{"formula": "hexagonal N2ReZn", "sg": "P63/mmc, hexagonal", "xc": "PET-MAD-S 1.6 (machine-learned potential)", "remark": "doubtful: it relaxed to a cell whose proportions differ from the given one's by over 8%", "shear modulus (Hill average) [GPa]": 117.2, "Young's modulus (Hill average) [GPa]": 305.6, "elastic constant C11 [GPa]": 529.0, "elastic constant C12 [GPa]": 190.0, "elastic constant C13 [GPa]": 136.6, "elastic constant C33 [GPa]": 392.3}
{"formula": "HfPtS2Se2", "case": "freestanding sheet, biaxial in-plane strain ε = +3.2%", "xc": "SevenNet-0 (machine-learned potential)", "energy relative to the unstrained cell [meV/atom]": 11.59, "mean in-plane stress, positive in tension [N/m]": 1.521}
{"formula": "WS2", "sg": "P63/mmc", "case": "+1.2% uniaxial strain along [11-20]", "xc": "GFN1-xTB (tight binding)", "volume [Å³/atom]": 17.2, "measured": "unstrained WS2 (P63/mmc): volume 17.68 Å³/atom (diffraction)"}
{"formula": "cubic ZrO2 (zirconium oxide)", "sg": "Fm-3m, cubic", "case": "at the lattice parameters of CeO2", "xc": "DFT-r2SCAN", "mean distance to the nearest neighbour [Å]": 2.353, "mean distance from the Zr site to its 8 nearest neighbours [Å]": 2.353}